Within revPBE, Tl2S (R3) is found to have a V/N of 53.0 Å³ per atom. In experiments on it, the volume is 28.91 Å³/atom (diffraction). zincblende beryllium sulphide (F-43m) was studied in BEEF-vdW, where its V/N equals 14.6 Å³ per atom. Within BLYP, cristobalite-type boron orthophosphate (I-4) is found to have a V/N of 11.3 Å³ per atom. As measured, it has a volume of 10.38 Å³/atom (diffraction). CaCuP2O7 (P21/c) was studied in B3LYP, where its V/N equals 12.3 Å³ per atom. In experiments on it, the volume is 11.77 Å³/atom (diffraction). KAg11V4O16 (Pbca) was studied in GGA-PBEsol, where its V/N equals 13.9 Å³ per atom. α-gadolinium metal was studied in PBEsol, at 300 K with vibrations, on the crystal relaxed again in that, where its V/N equals 31.6 Å³ per atom. In experiments on it, the volume is 33.05 Å³/atom (106 K, diffraction). YGa (Cmcm) was studied in r²SCAN0, where its V/N equals 23.9 Å³ per atom. Experiment gives YGa (Cmcm) a volume of 23.79 Å³/atom (diffraction). Within AM05, Th3Si2 (P4/mbm) is found to have a V/N of 24.7 Å³ per atom. When Th3Si2 (P4/mbm) is measured, the volume is 25.50 Å³/atom (diffraction).